First-principles data

ordered In₀.₅Al₂.₅N₂As (space group R3), +2.4% biaxial strain in the (0001) plane, other dimensions held
functional: r²SCAN
remark: without LO-TO splitting
highest Γ-point phonon frequency: 754 cm⁻¹

ordered Cd₀.₇₅Hg₀.₂₅S₀.₅Te₀.₅ (space group R3m)
functional: PBEsol+D3(BJ)
remark: without LO-TO splitting
highest Γ-point phonon frequency: 300 cm⁻¹

half-Heusler ScNiBi (space group F-43m)
functional: PET-OMAD-S (machine-learned potential)
remark: without LO-TO splitting
highest Γ-point phonon frequency: 228 cm⁻¹

4H-tin disulfide, at 2 GPa
functional: r2SCAN+D3(BJ)
remark: without LO-TO splitting
highest Γ-point phonon frequency: 372 cm⁻¹
expt.: SnS2 (P-3m1) at ambient pressure: highest zone-centre phonon = 339 cm⁻¹ (single crystal, room-temperature far-infrared reflectivity)

CdPSeO2 (space group C2/m)
functional: HSE06+D3
remark: without LO-TO splitting
highest Γ-point phonon frequency: 1083 cm⁻¹

CaMn₂Bi₂ (space group I4/mmm), at 0.5 GPa
functional: SevenNet-0 (machine-learned potential)
remark: without LO-TO splitting
highest Γ-point phonon frequency: 190 cm⁻¹

MgAgAs-type TiPtGe, +1.5% uniaxial strain along [110]
functional: GGA-PBEsol
remark: without LO-TO splitting
highest Γ-point phonon frequency: 248 cm⁻¹

Ca₃Sb₂S₄Te₂ (space group R-3m), +0.75% biaxial strain in the (0001) plane
functional: rVV10
remark: without LO-TO splitting
highest Γ-point phonon frequency: 295 cm⁻¹